With r2SCAN, we obtain for PbSc2SnO6 in R3 a volume of 13.1 Å3/atom.
Calculations on lithium orthovanadate in P4̄3m with r2SCAN yield a volume of 10.5 Å3/atom. In the lab, Li3VO4 (Pmn21) shows a volume of 10.65 Å³/atom (diffraction).
With r2SCAN+D3(BJ), we obtain for Ga2AsP in Cmmm a mixing enthalpy with respect to P42/mnm GaAs and P42/mnm GaP of 3.346 meV/atom.
With r2SCAN, we obtain for InLaPt₄ in F4̄3m a theoretical bandgap energy of 0.00 eV.
Calculations on LiTlS in P3m1 with PBEsol (remark: without LO-TO splitting) yield a highest-frequency Γ mode without LO–TO splitting of 374 cm-1.
With r2SCAN, we obtain for GaWCN in P3m1 (at the lattice parameters of AlWCN) a (ρλ)_ab of 20.89 10⁻¹⁶ Ω m² and a ρλ along the c-axis of 23.43 10⁻¹⁶ Ω m².
Calculations on Ga₄As₂BiP in I4̄ ((110) plane strained biaxially by +1.6%) with PBEsol yield a volume of 24.5 Å3/atom.
With N12, we obtain for ZnGa₂Te₂Se₂ in C2 a hole effective mass mh* harmonically averaged over directions of 0.232 m0, a VRH shear modulus G of 22.67 GPa, a Young's modulus (Voigt–Reuss–Hill average) of 56.30 GPa, a max. Γ phonon freq. (computed cell) of 233.7 cm-1, a Voigt-Reuss-Hill Poisson ratio ν_VRH of 0.242 and a longitudinal wave velocity of the polycrystalline aggregate of 3.512 km s⁻¹.
Calculations on chromium diselenide in Cmcm with PBEsol+DMFT yield a largest long-lived d-shell local moment in the paramagnetic state of 0.222 Bohr magnetons and a maximum equal-time d-shell moment of 2.102 Bohr magnetons.
With N12-SX, we obtain for Ba₂CdWO₆ in I4/m (pressure: 4 GPa) a theoretical bandgap energy of 4.79 eV.
Calculations on TaCuGe in P6₃/mmc (at the lattice parameters of ZrCuGe) with SOGGA yield a mean density of states in a window of roughly ±0.2 eV centred on EF of 0.470 states/eV per atom.
Calculations on InBNAs in Amm2 with rev-vdW-DF2 (remark: without LO-TO splitting) yield a highest-frequency Γ mode without LO–TO splitting of 1373 cm-1.
With MACE-MPA-0 (machine-learned potential), we obtain for Zr₆CdAg in Pm3̄ a VRH shear modulus G of 37.32 GPa, a Young's modulus (Voigt–Reuss–Hill average) of 99.21 GPa, an elastic tensor component C11 of 164.1 GPa, an elastic tensor component C12 of 63.21 GPa, an elastic tensor component C44 of 30.44 GPa and a Voigt-Reuss-Hill Poisson ratio ν_VRH of 0.329.
Calculations on ErNbSi in P4/nmm with HSE06 (remark: doubtful: the run may have ended in a false, metastable or unconverged electronic or spin state) yield a volume of 21.5 Å3/atom.
Calculations on In5As4Sb in I-4m2 with PET-MAD-S 1.6 (machine-learned potential) yield a lowest optical-branch frequency at the BZ center (negative for an imaginary mode) of 40.00 cm-1.
Calculations on Cs₂Rb₂BeAsP in R3m ((0001) plane strained biaxially by +0.75%) with r2SCAN yield a cell length a of 5.989 Å, a unit cell dimension c of 27.31 Å, a mass per unit volume of 3.239 g/cm³, an avg. NN distance rNN of 2.935 Å, a d_min(P–first shell) of 1.983 Å and a distance from phosphorus to the furthest atom in its first coordination sphere of 1.983 Å.
Calculations on Pb4SSe2Te in Pmm2 with mBJ (remark: doubtful) yield an average electron effective mass of 0.23 m0.
With PBEsol, we obtain for anti-ThCr2Si2-type Gd₂BiO₂ (remark: without LO-TO splitting) a highest-frequency Γ mode without LO–TO splitting of 505 cm-1.
Calculations on half-Heusler ScAuSn in F4̄3m (pressure: 4 GPa) with PBEsol yield a theoretical bandgap energy of 0.15 eV.
Calculations on SnGe2Si2 in R3m with r2SCAN (remark: without LO-TO splitting) yield a highest-frequency Γ mode without LO–TO splitting of 392 cm-1.
Calculations on KTlGeCl₅Br in Imm2 (at the lattice parameters of RbTlGeCl₅Br) with HSE06 yield a theoretical minimum vertical band gap of 2.860 eV.
With GW (G₀W₀@r2SCAN), we obtain for HgGa₂S₂Se₂ in C2 (pressure: 1 GPa) a theoretical bandgap energy of 2.43 eV.
With HSE06, we obtain for K4Na4SOSe2 in I4mm a formation energy from the elements of -1.12 eV/atom.
Calculations on Ca₃MgAs₂N₆ in P1 with r2SCAN yield a mass per unit volume of 3.672 g/cm³, an avg. NN distance rNN of 1.952 Å, a cell length a of 5.087 Å, a cell length b of 6.218 Å, a unit cell dimension c of 6.238 Å and a mean interatomic distance between magnesium and its 4 nearest neighbouring atoms of 2.141 Å.
Calculations on SrGe₃Si in I4mm with PBEsol yield a lowest optical-branch frequency at the BZ center (negative for an imaginary mode) of 80.75 cm-1, a phonon contribution to the basal-plane electrical resistivity at 300 K of 19.59 μΩ-cm, a phonon contribution to the c-axis resistivity at 300 K of 153.0 μΩ-cm, a λ of 1.131 and an average distance an electron travels between collisions at 300 K of 4.447 nm.
Calculations on Mg₃ZnGe₄O₁₂ in C2 with LDA yield a theoretical bandgap energy of 2.43 eV.
Calculations on SiGeO₄ in P1 ((100) plane strained biaxially by +1%) with rigid-ion Morse (force field) (remark: doubtful) yield an energy relative to the unstrained structure of 1.181 meV/atom and an average in-plane normal stress (+ tensile, − compressive) of 1.428 GPa.
With r2SCAN, we obtain for lithium tetraselenophosphate in Pmn2₁ a hole effective mass mh* harmonically averaged over directions of 1.167 m0.
Calculations on Mo4Pt3Rh in Cmm2 with r2SCAN yield a mean density of states in a window of roughly ±0.2 eV centred on EF of 0.518 states/eV per atom.
Calculations on AlFBrI in R3m with BEEF-vdW (remark: without LO-TO splitting) yield a highest-frequency Γ mode without LO–TO splitting of 351 cm-1.
Calculations on BaMgAlSn2 in I-4m2 with r2SCAN yield a formation energy from the elements of -0.45 eV/atom.
With LDA, we obtain for ZrWTi₂ in Fm3̄m a formation energy from the elements of 0.09 eV/atom.